{"compound": "NaRa₂CuO₄", "space_group": "I4/mmm, tetragonal", "method": "r2SCAN", "theoretical smallest valence-to-conduction band separation at the same k-point [eV]": 1.21}
{"compound": "γ-CsPbI3", "space_group": "Pnma", "method": "r2SCAN", "E_f [eV/atom]": -1.2, "experiment": "formation enthalpy -538.9 kJ/mol (solution calorimetry in DMSO)"}
{"compound": "CsPbInSe₃", "space_group": "Cmcm, orthorhombic", "method": "PBE", "cell volume per atom [A^3/atom]": 37}
{"compound": "ordered Ba₀.₂₅Ca₀.₇₅O", "space_group": "I4/mmm, tetragonal", "method": "HSE06", "theoretical energy gap [eV]": 3.9}
{"compound": "CoHfF₆", "space_group": "Fm3̄m, cubic", "method": "r2SCAN", "cell volume per atom [A^3/atom]": 16}
{"compound": "Cs₂AuSn", "space_group": "I4̄2m, tetragonal", "method": "r2SCAN", "density [g cm⁻³]": 4.62, "energy relative to competing phases [meV per atom]": 56, "cohesive energy [eV/atom]": 2.35}
{"compound": "NaMnCd₃P₃", "space_group": "R3m, rhombohedral", "method": "r2SCAN+rVV10", "density [g cm⁻³]": 4.91, "cohesive energy [eV/atom]": 2.72}
{"compound": "ReB2-type MnB2", "space_group": "P63/mmc", "method": "r2SCAN", "shear modulus G [GPa]": 238.6, "elastic modulus [GPa]": 549}
{"compound": "KScO₂", "space_group": "R3̄m, rhombohedral", "method": "r2SCAN", "compression modulus [GPa]": 109}
{"compound": "Ni₂OF₃", "space_group": "Amm2, orthorhombic", "method": "HSE06", "magnetic moment [Bohr magnetons per atom]": 0.0}
{"compound": "FeZn", "space_group": "P4/mmm, tetragonal", "method": "r2SCAN", "cell volume per atom [A^3/atom]": 13}
{"compound": "BaLa₃Fe₄O₁₂", "space_group": "R32, rhombohedral", "method": "r2SCAN+U", "E_f [eV/atom]": -2.7}
{"compound": "Gd₂O₂(SeO₄)", "space_group": "I4̄2m, tetragonal", "method": "r2SCAN", "E_f [eV/atom]": -2.4}
{"compound": "Ba₃ThZr₂O₉", "space_group": "P6₃/mmc, hexagonal", "method": "the learned potential PET-MAD, at its own relaxed structure and not DFT's", "equilibrium volume predicted by a machine-learned interatomic potential [A^3/atom]": 17.07, "E_f (MLIP energies, MLIP-relaxed geometries) [eV/atom]": -3.544, "ML-potential decomposition energy (negative if stable, all structures relaxed with the same potential) [meV per atom]": 84}
{"compound": "Ti₅InC₄", "space_group": "R3̄m, rhombohedral", "method": "r2SCAN", "density [g cm⁻³]": 5.53, "energy relative to competing phases [meV per atom]": 14, "cohesive energy [eV/atom]": 6.54, "density of states at the Fermi level [per eV per atom]": 0.22}
{"compound": "Rb2LiScCl6", "space_group": "Fm-3m", "method": "r2SCAN+rVV10", "density [g cm⁻³]": 2.89, "energy relative to competing phases [meV per atom]": -18, "cohesive energy [eV/atom]": 3.96}
{"compound": "SrMnO₂", "space_group": "P2/m, monoclinic", "method": "r2SCAN+U", "density [g cm⁻³]": 5.25, "energy relative to competing phases [meV per atom]": 40}
{"compound": "CsCuVF₆", "space_group": "C2/c, monoclinic", "method": "r2SCAN+U", "E_f [eV/atom]": -2.8}
{"compound": "LiCuVF₇", "space_group": "C2, monoclinic", "method": "r2SCAN+U", "relative volume increase over the lattice with all lithium extracted [%]": -1.2, "average voltage for full Li extraction [V]": 5.05, "average binding energy of the Li atoms [eV/atom]": 5.05, "ΔE vs. competing phases (all Li extracted) [meV per atom]": 32, "energy relative to competing phases after complete removal of lithium [meV per atom]": 32}
{"compound": "V₃O₅F", "space_group": "Pmn2₁, orthorhombic", "method": "r2SCAN+U+rVV10", "E_f [eV/atom]": -2.6}
{"compound": "Tl₂Hg₃Te₄", "space_group": "C2/c, monoclinic", "method": "r2SCAN+rVV10", "compression modulus [GPa]": 25}
{"compound": "stillwellite-(Ce) (CeSiBO₅)", "method": "r2SCAN+U", "theoretical energy gap [eV]": 2.0}
{"compound": "Fe₂SbF₃", "space_group": "C2, monoclinic", "method": "r2SCAN+U", "theoretical smallest valence-to-conduction band separation at the same k-point [eV]": 0.89}
{"compound": "CsVBr₃", "space_group": "P6₃/mmc, hexagonal", "method": "r2SCAN", "density [g cm⁻³]": 4.38, "energy relative to competing phases [meV per atom]": -74, "cohesive energy [eV/atom]": 3.53}